r²SCAN predicts that WP8O14 (space group R-3m) has a net moment of 0.00 μB/atom. r2SCAN+rVV10 gives CsOsO₄ (space group Pbcn) a net moment of 0.00 μB/atom. GGA-PBEsol gives LaScGe (space group I4/mmm) a net moment of 0.00 μB/atom. r²SCAN gives Co3Sn2S2 (space group R-3m) (remark: the magnetic order is undecided) a net moment of 0.14 μB/atom. As measured, it has a net moment of 0.129 μB/atom (roughly, at 2 K, by SQUID magnetometry, on a single crystal).